Simulation summary

Formula & Space group & Theory & Result & experiment \\
\hline
V$_2$IrC & P6$_3$/mmc & DFT (r2SCAN) & net moment 0.00 μB per atom & - \\
tetragonal TlInSe$_2$ & - & AFQMC on the volume (with the RPA's size correction) & volume by AFQMC 27.79 Å³ per atom; correction by AFQMC to the volume -0.2 %; bulk modulus by AFQMC 31 GPa & volume = 27.77 Å³/atom (diffraction) \\
Sr2La2O5 & Cmce & DFT (r2SCAN) & net moment 0.00 μB per atom & - \\
La$_3$ScO$_6$ & R-3 & a fit to the RPA's screening (on r2SCAN's bands) & inverse range of the screening 1.37 Å⁻¹ & - \\
CaRuO$_4$ & P-1 & hybrid DFT (HSE06) & calculated band gap 2.23 eV & - \\
V3S4 & C2/m & r2SCAN+U & volume 17.1 Å³ per atom & volume = 15.62 Å³/atom (diffraction) \\
CaV$_2$O$_6$ & C2/m & DFT (r2SCAN) & net moment 0.00 μB per atom & - \\
CsLuCdTe$_3$ & Cmcm & hybrid DFT (HSE06) & calculated band gap 2.27 eV & - \\